{"compound": "BaLa2S4", "space_group": "I-42d", "method": "r2SCAN meta-GGA", "volume [Å³ per atom]": 26}
{"compound": "Ba2Pt", "space_group": "R-3m", "method": "r2SCAN meta-GGA", "calculated band gap [eV]": 0.0}
{"compound": "LiAlGeO4", "space_group": "Imma", "method": "r2SCAN meta-GGA", "shear modulus [GPa]": 116.3, "Young's modulus [GPa]": 290}
{"compound": "NdP5", "space_group": "P21/m", "method": "HSE06 hybrid DFT", "remark": "4f levels left out", "calculated least direct gap [eV]": 1.41}
{"compound": "Mn2SnSe4", "space_group": "Cmmm", "method": "r2SCAN+rVV10", "volume [Å³ per atom]": 23}
{"compound": "(S2F3)(As2F11)", "space_group": "P1", "method": "r2SCAN+D4", "energy of formation [eV per atom]": -2.0}
{"compound": "FeNiSi2", "space_group": "P21", "method": "r2SCAN meta-GGA", "largest atomic moment [μB]": 0.50, "magnetisation [T]": 0.00, "size of the spin polarisation at Fermi level [%]": 0.0, "lead of parallel spins over the best other order [meV per magnetic atom]": -1.7}
{"compound": "Y2HgO4", "space_group": "Fd-3m", "method": "DFT (PBE)", "energy of formation [eV per atom]": -2.5}
{"compound": "AgPbF4", "space_group": "I4/mcm", "method": "r2SCAN meta-GGA", "energy of formation [eV per atom]": -2.0}
{"compound": "LiCa2OsO6", "space_group": "P21/c", "method": "r2SCAN meta-GGA", "energy of formation [eV per atom]": -2.2}
{"compound": "Th3ON2Te3", "space_group": "I4/mmm", "method": "r2SCAN+rVV10", "calculated band gap [eV]": 0.0}
{"compound": "LaNi2Al3", "space_group": "Cmcm", "method": "r2SCAN meta-GGA", "energy of formation [eV per atom]": -0.7}
{"compound": "LaO(OH)", "space_group": "P21", "method": "r2SCAN+rVV10", "calculated band gap [eV]": 4.6}
{"compound": "NaAl(SO4)2", "space_group": "C2", "method": "r2SCAN meta-GGA", "volume [Å³ per atom]": 16}
{"compound": "CsLaCdTe3", "space_group": "Cmcm", "method": "HSEsol", "calculated band gap [eV]": 2.3}
{"compound": "TlCuS", "space_group": "Pnma", "method": "r2SCAN meta-GGA", "volume [Å³ per atom]": 21}
{"compound": "TlPF6", "space_group": "R-3m", "method": "r2SCAN+rVV10", "energy of formation [eV per atom]": -2.7}
{"compound": "Sr3Ca3Mn4O14", "space_group": "Cm", "method": "a study of an altermagnet's splitting in HSE06 (with r2SCAN's k-mesh correction)", "remark": "from a coarse k-mesh", "mean altermagnetic splitting in HSE06 [eV]": 0.006}
{"compound": "Rb2NiMnCl6", "space_group": "P4/mmm", "method": "r2SCANh", "calculated band gap [eV]": 3.2}
{"compound": "LiRuWO6", "space_group": "P-421m", "method": "r2SCAN+U", "energy of formation [eV per atom]": -1.8}
{"compound": "Rh2B3", "space_group": "C2/m", "system": "no spin", "method": "r2SCAN meta-GGA", "volume [Å³ per atom]": 10}
{"compound": "Na2AlSi3O8(OH)", "space_group": "P-1", "method": "r2SCAN meta-GGA", "volume [Å³ per atom]": 12, "measured": "volume = 12.48 Å³/atom (diffraction)"}
{"compound": "Cr2O3F", "space_group": "Cc", "method": "r2SCAN+U+rVV10", "net moment [μB per atom]": 0.8}
{"compound": "Hf9Pd10", "space_group": "P4/mmm", "method": "r2SCAN meta-GGA", "calculated band gap [eV]": 0.0}
{"compound": "Ni4MnO5", "space_group": "R-3m", "method": "HSE06 hybrid DFT", "calculated band gap [eV]": 3.8}
{"compound": "TlPbCuO2", "space_group": "P-1", "method": "r2SCAN+rVV10", "energy of formation [eV per atom]": -0.8}
{"compound": "SrMgZnP2", "space_group": "P3m1", "method": "LAK", "density [g/cm³]": 3.58, "energy above competing phases [meV/atom]": -2}
{"compound": "RaHgPb", "space_group": "P63mc", "method": "HSE06 hybrid DFT", "calculated band gap [eV]": 0.0}
{"compound": "TmCo3B2", "space_group": "P6/mmm", "method": "DFT (PBE)", "shear modulus [GPa]": 129.3, "Young's modulus [GPa]": 323}
{"compound": "TlAuS", "space_group": "Pmma", "method": "r2SCAN+rVV10", "bulk modulus [GPa]": 33}
{"compound": "LiIrSiO4", "space_group": "Imma", "method": "r2SCAN meta-GGA", "energy of formation [eV per atom]": -2.0}
{"compound": "ZrReAl", "space_group": "Cmcm", "method": "DFT (PBE)", "net moment [μB per atom]": 0.0}